Simulation summary

When ordered GeS0.5Se0.5 (P4/nmm, #129) is calculated with DFT (PBEsol), the enthalpy of formation is -0.25 eV atom⁻¹. As measured, InGaS3 (P61) has a band gap of 2.73 eV (imaging spectroscopic ellipsometry). We ran PBE0@PBE on InGaS3 (C2/m, #12) and found that its calculated E_g^dir is 2.315 eV. We ran DFT (PBE) on Y3Cr3Co5Sn4 (P6_3mc, #186) and found that its volume per atom is 17.8 Å³/atom. When Ru2AsO (Pmm2, #25) is calculated with DFT-LDA, the lowest Γ-point phonon frequency excluding acoustic modes (imaginary reported as negative) is -135.1 cm-1.